Formula; Symmetry; System; experiment; Theory; Remark; Result
tetragonal In3As2Sb; I-4m2; -; -; PET-OMAD-S (machine-learned potential); without LO-TO splitting; highest Γ-point phonon frequency 202 cm-1
RbYTe2; R-3m; -; -; LDA; -; ΔEf -1.4 eV per atom
β-silicon carbide; -; -2.4% (001) biaxial strain; unstrained SiC (cubic, F-43m): band gap = 2.42 eV; HSE06@PBE; -; theoretical band gap 2.0 eV
β-tin; I41/amd; at 2 GPa; Sn (I41/amd) at ambient pressure: volume = 27.05 Å³/atom (diffraction); r²SCAN; -; volume 27 A^3/atom
WAlN2; P3m1; -; -; PET-OMAD-S (machine-learned potential); -; ΔEf -0.8 eV per atom
hexagonal MgAl7; P-6m2; -; -; r²SCAN; -; average DOS within approximately ±0.4 eV of the Fermi level 0.350 states/eV per atom
gamma-MoC; P-6m2; -; -; revPBE; -; volume 11 A^3/atom
rhombohedral NaBiSe2; R-3m; -; NaBiSe2 (NaCl type, disordered cations, Fm-3m): density = 6.4 g/cm³ (powder, pycnometer); GGA-PBEsol; -; "theoretical density 6.133 g/cm³; mean distance to the closest neighbouring atom 2.958 Å; a 4.168 Å; length of lattice vector c 21.06 Å; ⟨dNN⟩ (Bi site, 6-fold coordination) 2.937 Å"
AgInSe2; R-3m; -; -; r2SCAN+D4; -; "average DOS within approximately ±0.2 eV of the Fermi level 0.157 states/eV per atom; average Fermi velocity 3.784 10⁵ m/s"
α-cesium chloride; -; at 4.5 GPa; CsCl (CsCl type, Pm-3m) at ambient pressure: band gap = 8.3 eV (mostly low-temperature values); LDA; -; theoretical direct band gap 4.822 eV
ScIrSi3; I4mm; -; -; PET-MAD-S 1.6 (machine-learned potential); -; bulk modulus K 134 GPa
InAlN2; R3m; -3% biaxial strain in the (0001) plane; -; GGA-PBEsol; -; "hole conductivity effective mass (directional harmonic mean) 0.340 m₀; G_Hill 74.99 GPa; isotropic Young's modulus in the Voigt–Reuss–Hill (VRH) scheme 198.9 GPa; elastic stiffness constant C11 315.3 GPa; elastic stiffness constant C12 133.8 GPa"